Formula  Symmetry  Method  Bulk modulus [GPa]  measured
β-HgS  F-43m  SevenNet-0+D3(BJ) (machine-learned potential)  53  HgS (P3221): bulk modulus 19.4 GPa (powder, high-pressure X-ray diffraction to 20 GPa)
hexagonal PdAg3  No. 187  CHGNet 0.3.0 (machine-learned potential)  99  -